First-principles data

compound & space group & system & theory & result & experiment \\
\hline
monopotassium phosphoramidate (KPO3NH3) & P21/c, No. 14 & - & r²SCAN & rms displacement along one axis at 298 K (K) 0.131 Å; rms displacement along one axis at 298 K (P) 0.106 Å; rms displacement along one axis at 298 K (O) 0.132 Å; rms displacement along one axis at 298 K (N) 0.119 Å; rms displacement along one axis at 298 K (H) 0.163 Å & - \\
stannite copper cadmium germanium selenide & - & electron carriers & HSE06 with spin–orbit coupling & Seebeck coefficient at 300 K (doping 1e+18 per cm³) -205 μV/K; Seebeck coefficient at 300 K (doping 1e+19 per cm³) -68 μV/K; Seebeck coefficient at 300 K (doping 1e+20 per cm³) -33 μV/K & - \\
LaSbO4 & P21/c & holes & HSE06 with spin–orbit coupling & highest power factor over relaxation time (300 K) 14 ×10¹⁰ W/(m K² s); highest power factor over relaxation time (600 K) 25 ×10¹⁰ W/(m K² s); highest power factor over relaxation time (900 K) 26 ×10¹⁰ W/(m K² s) & - \\
Sr2Pd2In & C2/c & - & r²SCAN & volume 26 Å³/atom & volume 25.54 Å³/atom (diffraction) \\
Sb2Te2S & R-3m & - & HSE06 with spin–orbit coupling & undoped conductivity over relaxation time (a, 300 K) 0.018 ×10¹⁸ per Ω m s; undoped conductivity over relaxation time (a, 600 K) 0.25 ×10¹⁸ per Ω m s; undoped conductivity over relaxation time (a, 900 K) 0.93 ×10¹⁸ per Ω m s; undoped conductivity over relaxation time (c, 300 K) 0.0086 ×10¹⁸ per Ω m s; undoped conductivity over relaxation time (c, 600 K) 0.10 ×10¹⁸ per Ω m s; undoped conductivity over relaxation time (c, 900 K) 0.35 ×10¹⁸ per Ω m s & - \\
Ba5SrS6 & C2/m, No. 12 & - & r2SCAN and r2SCAN+rVV10 & highest polar longitudinal frequency 265 cm-1 & - \\
Y2Ti2O5S2 & I4/mmm & - & r²SCAN & mean on site force constant (Y) 171 N/m; mean on site force constant (Ti) 348 N/m; mean on site force constant (O) 192 N/m; mean on site force constant (S) 126 N/m & - \\
FeO & C2/c & at 600 K & r2SCAN+U & lattice thermal conductivity within one 100 nm grain (a) 3.6 W/(m K); lattice thermal conductivity within one 100 nm grain (b) 4.4 W/(m K); lattice thermal conductivity within one 100 nm grain (c) 3.2 W/(m K) & - \\